First-principles data

## MgAg2Sn in P4/mmm
r²SCAN results
lowest optical phonon at the zone centre (negative if imaginary): 70.27 cm⁻¹
resistivity from phonons at 300 K (in the basal plane): 7.672 μΩ cm
resistivity from phonons at 300 K (along c): 6.884 μΩ cm
electron-phonon coupling constant λ: 0.369
electrons' mean free path at 300 K: 14.83 nm

## Ir2CoCuAl4 in C222
r²SCAN results
lowest optical phonon at the zone centre (negative if imaginary): -549.2 cm⁻¹

## PbCd3Se2Te2 in Amm2
DFT-LDA results
volume: 30.7 Å³ per atom

## TlAl3P4 in P3m1
DFT-LDA results
elastic Debye temperature: 384.8 K

## Y2Sc2AlN5 in Immm
PET-OMAD-S (machine-learned potential) results
energy of formation: -1.68 eV per atom

## HfTiNiSi3 in Amm2
DFT-LDA results
volume: 14.3 Å³ per atom

## CsIn4Cl5 in I4/m
WC results
mean electron mass: 0.61 electron masses

## LaInSi2 in P-3m1
GGA-PBEsol results
energy of formation: -0.43 eV per atom

## VTa3Nb2C6 in P3m1
revTPSS results
energy of formation: -0.64 eV per atom

## SrCu in R-3m, -2% uniaxial strain along [0001]
HSE results
lowest optical phonon at the zone centre (negative if imaginary): 70.26 cm⁻¹

## K2YBiS4 in P2/m
r2SCAN+D3(BJ) results
remark: without LO-TO splitting
top optical phonon: 272 cm⁻¹

## Zr4CO in P2/m
HSE results
elastic Debye temperature: 443.0 K

## Au3Ag2In in P-6m2, +1.5% shear strain between [11-20] and [0001]
DFT-LDA results
density of states within about 0.2 eV of the Fermi level: 0.285 states/eV per atom

## TaMoCo2 in Pmmm
MS1 results
density of states within about 0.2 eV of the Fermi level: 0.885 states/eV per atom

## magnesium orthosilicate (Mg2SiO4) in Cmc2_1
rigid-ion Morse (force field) results
volume: 9.1 Å³ per atom
expt.: Mg2SiO4 (Pnma): volume = 10.37 Å³/atom (298 K, diffraction)

## Fe4Sn3 in I4/mmm
MS-PBEl results
remark: doubtful: it includes the strain energy of another functional's geometry
energy of formation: 0.09 eV per atom

## SnCSi in Imm2
r²SCAN results
lowest optical phonon at the zone centre (negative if imaginary): 92.31 cm⁻¹

## Mo2WB6 in R-3m
RPA@r2SCAN results
energy of formation: -0.21 eV per atom

## AgAlSnTe4 in I-4
TASK results
mean electron mass: 0.45 electron masses

## V5Ru in Cmmm, +0.75% biaxial strain in the (100) plane
r²SCAN results
volume: 13.2 Å³ per atom

## Ba3AlO4F in I4/mcm
SevenNet-l3i5 (machine-learned potential) results
remark: without LO-TO splitting
top optical phonon: 671 cm⁻¹

## MgAgAl4 in C2/m, +1.6% biaxial strain in the (001) plane
GGA-PBEsol results
remark: without LO-TO splitting
top optical phonon: 312 cm⁻¹

## MgAl2HfO6 in R3
MACE-MPA-0 (machine-learned potential) results
lowest optical phonon at the zone centre (negative if imaginary): 182.9 cm⁻¹

## Na2TiWN4 in I-4
HSE results
energy of formation: -0.81 eV per atom

## TiRuFeGe in F-43m
r²SCAN results
energy of formation: -0.50 eV per atom

## Au2AgSn2 in P-3m1
r2SCAN+D3(BJ) results
energy of formation: -0.06 eV per atom

## TaZnGaAl in I-4m2
PBEsol+SOC results
density of states within about 0.2 eV of the Fermi level: 0.332 states/eV per atom
mean Fermi velocity: 5.506 10⁵ m/s

## Co2WSi6 in C222
GGA-PBEsol results
remark: without LO-TO splitting
top optical phonon: 447 cm⁻¹

## ZrNbP in I4/mmm
TM results
volume: 17.0 Å³ per atom
expt.: ZrNbP (Pnma): volume = 17.08 Å³/atom (diffraction)

## RbAsCl3F in P1
HSE results
calculated smallest direct gap: 5.037 eV

## BaAu2SiTe4 in I222
HSE results
calculated smallest direct gap: 1.025 eV
hole mass (harmonic mean over directions): 0.408 m_e

## CsNa2Sc3Se6 in Cm
PET-OMat-S (machine-learned potential) results
lowest optical phonon at the zone centre (negative if imaginary): 59.04 cm⁻¹